First-principles data

Formula, Space group, System, experiment, Method, Result
TaSbO5, Cmcm, -, -, HSE, calculated electronic band gap 2.89 eV
NiZnSn8, "C222, #21", +1.5% (100) biaxial strain, -, GGA-PBE, calculated electronic band gap 0.00 eV
ScAsO4, "I-4, #82", -, -, revPBE+D3(BJ)-ATM, arithmetic mean of the Voigt and Reuss shear moduli 5.88 GPa; VRH-averaged elastic modulus E 14.80 GPa; single-crystal elastic constant C11 22.15 GPa; single-crystal elastic constant C12 -3.00 GPa; single-crystal elastic constant C13 8.57 GPa
GeSb2SeTe3, "Cm, #8", "ε_biax = -3% in the (010) plane, all other strains zero", -, LDA, total energy per atom referenced to zero strain 18.15 meV per atom; mean in-plane stress (negative in compression) -3.717 GPa
CdHgZnTe3, "Imm2, #44", -3% (001) biaxial strain, -, Stillinger-Weber (force field), atomic volume 31.0 A^3/atom
LaLuO3, P3m1, +2% biaxial strain in the (0001) plane, "LaLuO3 (Pnma): optical gap 5.6 eV (at an unstated temperature, on a single crystal)", GGA-PBEsol, calculated electronic band gap 3.93 eV
BaSrTi2O6, "Amm2, #38", -, -, GGA-PBEsol, atomic volume 12.2 A^3/atom
GaB3As2Sb2, "P3m1, #156", -, -, GGA-PBEsol, mass per unit volume 5.734 g/cm3; mean distance to the closest neighbouring atom 2.178 angstrom; lattice parameter a 3.672 angstrom; unit-cell edge length c 12.29 angstrom; average B-site bond length (4 nearest neighbors) 2.221 angstrom